Simulation summary

Compound  Symmetry  System  Theory  Remark  Result  observed
K2WO2F4  C2/m  -  r2SCAN  -  mean distance from K to its 12 nearest neighbours 2.940 Å  -
ZrMoSe3Te  P3m1  +1% biaxial strain in the (0001) plane  rVV10  -  density of states within about 0.2 eV of the Fermi level 0.423 states/eV per atom; energy relative to the unstrained cell 1.682 meV/atom; mean in-plane stress, positive in tension 1.033 GPa  -
Al2TeSSe  No. 9  -  WC  -  calculated smallest direct gap 2.393 eV  -
MgHgZn2O4  No. 156  -  PBEsol  -  bulk modulus 120 GPa  -
Na2CaMgAs2  P-4m2  -  r2SCAN  doubtful  hole mass (harmonic mean over directions) 2.280 m_e  -
ZnHfPtPd  No. 216  in the MgHfPtPd lattice  r2SCAN  -  mean distance to the nearest neighbour 2.802 Å; mean distance from the Zn site to its 8 nearest neighbours 2.802 Å  -
YScSb2O8  I-4m2  -  HISS  -  hole mass (harmonic mean over directions) 1.636 m_e; shear modulus (Hill average) 55.18 GPa; Young's modulus (Hill average) 147.4 GPa; elastic constant C11 245.3 GPa; elastic constant C12 75.89 GPa; elastic constant C13 103.0 GPa  -
Zn4SnGeO8  C2/m  -  MACE-MPA-0 (machine-learned potential)  -  bulk modulus 144 GPa  -
TaNb3B3C  No. 8  -  PET-OMat-S (machine-learned potential)  -  shear modulus (Hill average) 160.2 GPa; Young's modulus (Hill average) 402.6 GPa; highest zone-centre vibration of the computed cell 604.4 cm⁻¹; Poisson's ratio (Hill average) 0.257; longitudinal speed of sound in a polycrystal 7.268 km/s; transverse speed of sound in a polycrystal 4.160 km/s  -
Rb2Cd2SSe2  No. 12  -  mBEEF  -  mean electron mass 0.27 m_e  -
BiCuOS  P4/nmm  -  LDA  doubtful: it includes the strain energy of another functional's geometry  energy of formation -0.90 eV/atom  -
Ag2TaAsO6  No. 2  -  r2SCAN  -  lowest optical phonon at the zone centre (negative if imaginary) 31.59 cm⁻¹; mean electronic relative permittivity 3.991; long-wavelength refractive index (mean over directions) 1.998  -
Pt6AuBi  No. 225  -  HSE06  -  density of states within about 0.2 eV of the Fermi level 0.591 states/eV per atom  -
CuInSiTe4  No. 82  -  r2SCAN  -  calculated band gap 1.29 eV  -
ordered Cs0.75Rb1.25S  No. 6  -  PBEsol  -  shear modulus (Hill average) 4.40 GPa; Young's modulus (Hill average) 12.01 GPa; Poisson's ratio (Hill average) 0.363; longitudinal speed of sound in a polycrystal 2.369 km/s; transverse speed of sound in a polycrystal 1.098 km/s  -
B4PAsSb2  No. 25  at p = 6 GPa  PBEsol  doubtful: the gap is so narrow that the bands may be crossed or inverted  calculated smallest direct gap 0.142 eV  -
CsPbSb  No. 186  -  LDA  -  lowest optical phonon at the zone centre (negative if imaginary) 29.15 cm⁻¹  -
Sc3InO  No. 221  -  r2SCAN+rVV10  -  energy of formation -1.67 eV/atom  -
cubic diamond (C)  -  +1.2% uniaxial deformation along [111]  PBEsol  -  lowest optical phonon at the zone centre (negative if imaginary) 1274 cm⁻¹; mean lattice thermal conductivity at 300 K 2229 W/(m K); lattice thermal conductivity across the c axis at 300 K 2240 W/(m K); lattice thermal conductivity along the c axis at 300 K 2206 W/(m K); mean lattice thermal conductivity at 300 K with a single isotope of each element 3084 W/(m K)  unstrained C (Fd-3m): thermal conductivity 2200 W/(m K) (300 K); unstrained C (diamond, Fd-3m): thermal conductivity 19.5 W/(cm K), or 1950 W/(m K) (polycrystal, 298 K, CVD, 0.5 mm thick, 30 um grains, steady-state heat flow), thermal conductivity 2000 W/(m K) (type I)
KLaTi2O6  No. 12  -  PBEsol+U  -  mean electron mass 0.98 m_e  -
SiGeCl4  Pmn21  +3% biaxial strain in the (100) plane  rVV10  doubtful: two programs disagree under rVV10  lowest optical phonon at the zone centre (negative if imaginary) 11.13 cm⁻¹  -
SrCa2P2  No. 164  -  PBEsol  -  calculated smallest direct gap 1.845 eV  -
Sn2GeSiO8  No. 12  -  PBEsol  -  transverse speed of sound in a polycrystal 4.322 km/s; elastic Debye temperature 657.6 K  -
Si2GeC  No. 12  -  r2SCAN  -  density 3.810 g/cm³; mean distance to the nearest neighbour 1.956 Å; lattice constant a 11.80 Å; lattice constant b 3.443 Å; lattice constant c 6.147 Å; β of the conventional cell 100.6 °  -